Calculated properties

LAK run on Zn₄AgLiAu₆ (I4/mmm) (remark: doubtful: it includes the strain energy of another functional's geometry) finished: energy of formation = -0.19 eV/atom
MACE-MPA-0 (machine-learned potential) run on SnPb₂S₂Te (P3̄m1) finished: energy of formation = -0.44 eV/atom
PET-OMat-S+D3(BJ) (machine-learned potential) run on Hg₄STe₂Se (Cm) finished: energy of formation = -0.11 eV/atom
RPA@r2SCAN run on Li2BaCaSb2 (P-3m1) finished: energy of formation = -1.10 eV/atom
PBEsol run on InNaSe₂ (P3̄m1) finished: energy of formation = -0.79 eV/atom
r2SCAN run on AlGaCuZr (Pmmm) finished: energy of formation = -0.47 eV/atom
AM05 run on Rb2Ag2TiSe4 (C222) finished: energy of formation = -0.97 eV/atom
r2SCAN run on HgCa₂NSb (P4/mmm) finished: energy of formation = -0.72 eV/atom
PBEsol run on NiCoCu₁₀ (I4/mmm) finished: energy of formation = 0.05 eV/atom
PET-OMAD-S (machine-learned potential) run on GaAgTe₂ (P4̄m2) finished: energy of formation = -0.19 eV/atom; vs lab value: GaAgTe2 (I-42d): formation enthalpy -119.6 kJ/mol (298 K, EMF)
r2SCAN+rVV10+SOC run on AlZn₂PdPt₂Ti₃ (Amm2) (remark: doubtful: it includes the strain energy of another functional's geometry) finished: energy of formation = -0.76 eV/atom
PET-MAD-S 1.6 (machine-learned potential) run on In₂SrBa₂As₂P₂ (Cm) finished: energy of formation = -1.04 eV/atom
r2SCAN run on MoTa₂Si (P4₂/mmc) finished: energy of formation = -0.36 eV/atom
PBEsol run on HfZr2VN4 (P3m1) finished: energy of formation = -1.59 eV/atom
PBEsol run on Sr₂SbH (P4/nmm) finished: energy of formation = -0.94 eV/atom
BLYP run on GaNiSrGe₂ (I4mm) finished: energy of formation = -0.44 eV/atom
rVV10 run on Pt₃GeSe₄Te₄ (Cm) finished: energy of formation = -0.28 eV/atom
HSE06 run on Sc2SiTe (R-3m) finished: energy of formation = -1.10 eV/atom
HSE06 run on AlN (P63/mmc) (remark: doubtful: it includes the strain energy of another functional's geometry) finished: energy of formation = -1.23 eV/atom; vs lab value: AlN (P63mc): formation enthalpy -76.1 kcal/mol (298 K, dissociation pressure)
BLYP run on PtV (Pm3̄m) finished: energy of formation = -0.29 eV/atom
PBEsol run on InCuAg₄ (P3m1) finished: energy of formation = 0.08 eV/atom
r2SCAN+D3(BJ) run on ZrHf₂Te₃S₂Se (Cm) finished: energy of formation = -1.38 eV/atom
LDA run on CuAuCs₄As₂ (C2/m) (remark: doubtful: it includes the strain energy of another functional's geometry) finished: energy of formation = -0.42 eV/atom
rVV10 run on CdZn₂Mg₃Cl₆ (C2/m) (remark: doubtful: it includes the strain energy of another functional's geometry) finished: energy of formation = -1.37 eV/atom
SG4 run on Rh2B (Pnnm) finished: energy of formation = -0.27 eV/atom
r2SCAN+D3(BJ) run on α-Rb2Te (Pnma) (remark: doubtful: it includes the strain energy of another functional's geometry) finished: energy of formation = -1.22 eV/atom
PET-MAD-S 1.6 (machine-learned potential) run on Y4Sc2C3 (C2/m) finished: energy of formation = -0.49 eV/atom
rMS-RPBEl run on Au₄CaP₂ (R3̄m) (remark: doubtful: it includes the strain energy of another functional's geometry) finished: energy of formation = -0.23 eV/atom
MACE-MPA-0 (machine-learned potential) run on AlAuCaSi₂ (I4̄m2) (remark: doubtful: it relaxed to a cell whose proportions differ from the given one's by over 8%) finished: energy of formation = -0.42 eV/atom
r2SCAN run on Zr2Ir (I4/mmm) finished: energy of formation = -0.66 eV/atom
RPA@r2SCAN run on AlTi (Pmma) finished: energy of formation = -0.37 eV/atom; vs lab value: AlTi (P4/mmm): formation enthalpy -80.2 kJ/mol
HSE06 run on CdLi₂I₄ (P4̄2m) finished: energy of formation = -1.17 eV/atom